First-principles data

| formula | space group | system | theory | cell volume per atom [Å³/atom] | measured |
|---|---|---|---|---|---|
| NiAs-type chromium monotelluride | - | - | DFT-r2SCAN | 23.7 | volume 21.31 Å³/atom (diffraction) |
| stishovite (silica) | No. 136 | -1.2% uniaxial strain along [110] | BKS (force field) | 7.6 | unstrained SiO2 (P42/mnm): volume 7.75 Å³/atom (diffraction) |
| rock-salt lead sulfide | - | at 1.5 GPa | PET-OMAD-S (machine-learned potential) | 25.0 | PbS (Fm-3m) at ambient pressure: volume 26.06 Å³/atom (250 K, diffraction) |
| Mn2OTe | No. 156 | - | DFT-PBE | 19.4 | - |